Computed values

- Fe5Ni (P4/mmm), +1.5% uniaxial strain along [001]: r2SCAN meta-GGA (remark: not the ground state; without LO-TO splitting) highest-frequency Γ mode without LO–TO splitting 281 cm-1
- orthorhombic Nb5Ir (Cmmm): HSE06 hybrid DFT (remark: without LO-TO splitting) highest-frequency Γ mode without LO–TO splitting 258 cm-1
- monoclinic TeSe2 (C2), uniaxially strained by +1.6% along [010]: rVV10 (remark: doubtful: it relaxed to a cell whose proportions differ from the given one's by over 8%; without LO-TO splitting) highest-frequency Γ mode without LO–TO splitting 168 cm-1
- orthorhombic GaAlBSb3 (Imm2): DFT (PBEsol) (remark: without LO-TO splitting) highest-frequency Γ mode without LO–TO splitting 494 cm-1
- trigonal CoBi2O6 (P-31m), uniaxially strained by +1.6% along [0001]: SevenNet-l3i5 (machine-learned potential) (remark: without LO-TO splitting) highest-frequency Γ mode without LO–TO splitting 496 cm-1
- orthorhombic K2Na2TiTe4 (C222), biaxial ε∥ = +2%, (100) plane: DFT (PBEsol) (remark: without LO-TO splitting) highest-frequency Γ mode without LO–TO splitting 285 cm-1
- MgLuAlO4 (Imma): r2SCAN+D3(BJ) (remark: without LO-TO splitting) highest-frequency Γ mode without LO–TO splitting 682 cm-1
- h-boron nitride (P63/mmc): r2SCAN+rVV10 (remark: doubtful: the differences between the cells may be largely numerical noise or rounding; without LO-TO splitting) highest-frequency Γ mode without LO–TO splitting 1371 cm-1 [measured: highest zone-centre phonon 1370 cm⁻¹ (hexagonal, Lorentz oscillator parameters from literature infrared data)]
- trigonal Ga3PAsSb (P3m1), lattice fixed to that of In3PAsSb: PET-MAD-S 1.6 (machine-learned potential) (remark: without LO-TO splitting) highest-frequency Γ mode without LO–TO splitting 290 cm-1
- Na4Be4AsP3 (Imm2): DFT (PBEsol) (remark: without LO-TO splitting) highest-frequency Γ mode without LO–TO splitting 665 cm-1
- trigonal SnIn4Te7 (P-3m1), lattice fixed to that of SnSb4Te7: r2SCAN+rVV10 (remark: without LO-TO splitting) highest-frequency Γ mode without LO–TO splitting 157 cm-1
- VCrO2 (R-3m), on the lattice of VMoO2: r2SCAN meta-GGA (remark: doubtful; without LO-TO splitting) highest-frequency Γ mode without LO–TO splitting 643 cm-1
- tetragonal BaCuAlSi2 (I-4m2), uniaxial ε_[001] = +1.6%, ε⊥ = 0: SevenNet-l3i5 (machine-learned potential) (remark: without LO-TO splitting) highest-frequency Γ mode without LO–TO splitting 295 cm-1
- Ge3Sn4 (R3m): DFT (PBEsol) (remark: without LO-TO splitting) highest-frequency Γ mode without LO–TO splitting 247 cm-1
- trigonal HfPbS3Te (P3m1), lattice fixed to that of HfSnS3Te: rVV10 (remark: without LO-TO splitting) highest-frequency Γ mode without LO–TO splitting 305 cm-1
- rhombohedral Sc2SbTe (R-3m): DFT (PBEsol) (remark: without LO-TO splitting) highest-frequency Γ mode without LO–TO splitting 224 cm-1
- orthorhombic InAl3P3Sb (Pmm2), biaxially strained by +3% in the (001) plane, cell otherwise fixed: r2SCAN meta-GGA (remark: without LO-TO splitting) highest-frequency Γ mode without LO–TO splitting 400 cm-1
- orthorhombic Sc4As3S (Cmmm), biaxial ε∥ = -1%, (001) plane: PET-MAD-S 1.6 (machine-learned potential) (remark: without LO-TO splitting) highest-frequency Γ mode without LO–TO splitting 266 cm-1
- rhombohedral Zr2AuC (R-3m): DFT (PBEsol) (remark: without LO-TO splitting) highest-frequency Γ mode without LO–TO splitting 539 cm-1
- MgZn4Se5 (I-4m2), -4.5% biaxial strain in the (001) plane: DFT (PBEsol) (remark: without LO-TO splitting) highest-frequency Γ mode without LO–TO splitting 359 cm-1
- hcp indium metal: BLYP (remark: without LO-TO splitting) highest-frequency Γ mode without LO–TO splitting 91 cm-1
- Sr2IrBiO6 (P-1): r2SCAN meta-GGA (remark: not the ground state; doubtful; without LO-TO splitting) highest-frequency Γ mode without LO–TO splitting 661 cm-1
- tetragonal CsRbLi2Se2 (P4mm): HSE06 hybrid DFT (remark: without LO-TO splitting) highest-frequency Γ mode without LO–TO splitting 353 cm-1
- cubic ScIr2Ga (Fm-3m), biaxial ε∥ = -2%, (110) plane: DFT (PBEsol) (remark: without LO-TO splitting) highest-frequency Γ mode without LO–TO splitting 310 cm-1